[DFT (PBE)] A-La2O3, +1% uniaxial deformation along [0001]: static dielectric constant = 30.9; vs experiment: unstrained La2O3 (P-3m1): static permittivity 30 (approximate value)
[DFT (PBE)] ordered W0.5Mo0.5Se1.5Te0.5, 2D sheet, +1.5% uniaxial strain along the shortest lattice vector, other dimensions fixed: strain energy = 2.386 meV per atom, uniaxial stress as force per unit width (positive for tension) = 1.506 N/m
[DFT (PBE)] NbSiC2 (P3m1): mean density of states in a window of roughly ±0.2 eV centred on E_F = 0.233 states/eV per atom
[PBEsol+D3(BJ)] zinc-blende SnC (F-43m), +1.6% uniaxial strain along [110]: atomic volume = 15.7 A^3/atom
[HSE06@PBE] YOCl, sheet: ionization potential = 8.45 eV
[HSE06@PBE] cadmium aluminum indium telluride CdAlInTe4 (I-4), P = 3 GPa: theoretical band gap = 1.57 eV
[DFT (PBE)] ordered Ta0.5Nb0.5O2 (Cmmm) (remark: doubtful: it includes the strain energy of another functional's geometry): formation energy per atom = -2.67 eV atom⁻¹
[DFT (LDA)] PdSi (F-43m): atomic volume = 19.1 A^3/atom; vs experiment: PdSi (Pnma): volume 14.51 Å³/atom (diffraction)
[DFT (PBE)] Ag2SeBr6 (Fm-3m): formation energy per atom = -0.07 eV atom⁻¹
[DFT (r2SCAN)] Re2SSe3, sheet (remark: doubtful): vacuum work function = 4.28 eV
[DFT (r2SCAN)] Sc2InP3 (P-6m2): atomic volume = 20.0 A^3/atom
[r2SCAN+rVV10] Ga2NI (P-6m2): formation energy per atom = -0.02 eV atom⁻¹
[DFT (PBE)] TiAl (P-6m2), +2% biaxial strain in the (0001) plane: strain perpendicular to the (0001) plane = -1.277 %
[DFT (PBEsol)] intermetallic ScAg4 (I4/m), P = 4 GPa: a = 6.452 Å, c lattice constant = 3.993 Å, calculated density = 9.520 g/cm^3, avg. NN distance r_NN = 2.851 Å, shortest Sc–neighbor distance in the first coordination shell = 2.857 Å, longest Sc bond length in the first coordination shell = 2.885 Å; vs experiment: ScAg4 (I4/m) at ambient pressure: a = 6.574, c = 4.069 Å (diffraction)
[vdW-DF-cx] trigonal Se, under biaxial strain of -2.4% in the (10-10) plane: strain energy = 6.094 meV per atom, direction-averaged in-plane stress σ_ip (positive for tension) = -1.610 GPa
[MACE-MPA-0 (machine-learned potential)] VW2CN2 (P3m1), P = 2 GPa (remark: doubtful: it relaxed to a cell whose proportions differ from the given one's by over 8%): atomic volume = 11.4 A^3/atom
[MACE-MPA-0 (machine-learned potential)] Heusler Co2FeSi (remark: without LO-TO splitting): maximum zone-center phonon frequency (no LO-TO splitting) = 290 cm⁻¹
[PET-OMat-S (machine-learned potential)] magnesium copper oxide MgCuO2 (P-6m2): lowest optical phonon frequency at Γ (imaginary shown as negative) = 184.6 cm⁻¹
[PBE+U] BaFe2N2O8 (P1): a = 4.751 Å, lattice parameter b = 4.752 Å, c lattice constant = 8.093 Å
[DFT (PBE)] intermetallic Mo4IrPt2Ag (Pmm2), under biaxial strain of +0.75% in the (001) plane: atomic volume = 15.6 A^3/atom
[DFT (PBE)] magnesium nickel iron oxide MgNiFe4O8 (R3m), P = 6 GPa: (V − V_0)/V_0 = -3.527 %
[PBE0] scandium indium oxide ScInO3 (R32), +2% biaxial (0001) strain at constant perpendicular cell length: theoretical band gap = 4.88 eV
[DFT (r2SCAN)] magnesium indium oxide MgIn2O4 (I4/mmm): calculated density = 6.577 g/cm^3, avg. NN distance r_NN = 1.956 Å, a = 3.782 Å, c lattice constant = 11.22 Å, mean first-shell distance ⟨R⟩ for the In site = 2.004 Å
[PET-OMAD-S (machine-learned potential)] Ti (P6/mmm), P = 4 GPa: atomic volume = 15.9 A^3/atom; vs experiment: Ti (P63/mmc) at ambient pressure: volume 17.66 Å³/atom (diffraction)
[GFN1-xTB (tight binding)] rutile TiO2 (P42/mnm), -0.75% biaxial strain in the (001) plane: lowest optical phonon frequency at Γ (imaginary shown as negative) = -178.7 cm⁻¹
[DFT (LDA)] simple cubic Si, R-3m before relaxation: atomic volume = 15.7 A^3/atom; vs experiment: Si (Fd-3m): volume 20.02 Å³/atom (300 K, diffraction)
[DFT (PBEsol)] strontium hafnium oxide SrHfO3 (P4/mbm), under biaxial strain of -4.5% in the (110) plane: lowest optical phonon frequency at Γ (imaginary shown as negative) = -155.4 cm⁻¹
[HSE06@PBE] Si3CO8 (C2/m), P = 12 GPa: theoretical minimum vertical band gap = 5.050 eV
[DFT (PBEsol)] CsBr (P63/mmc): calculated density = 3.060 g/cm^3, avg. NN distance r_NN = 3.526 Å, a = 6.108 Å, c lattice constant = 7.148 Å, min. NN distance for Cs = 3.526 Å; vs experiment: CsBr (Pm-3m): density 4.488 g/cm³ (single crystal)
[DFT (r2SCAN)] vanadium hydride V2H (C222): atomic volume = 9.7 A^3/atom
[PBE+D3(BJ)] LiAlBr4 (Cmmm) (remark: without LO-TO splitting): maximum zone-center phonon frequency (no LO-TO splitting) = 356 cm⁻¹
[PET-OMAD-S (machine-learned potential)] intermetallic MoRu (P-6m2), under biaxial strain of -1.2% in the (0001) plane: strain energy = 8.622 meV per atom, direction-averaged in-plane stress σ_ip (positive for tension) = -7.770 GPa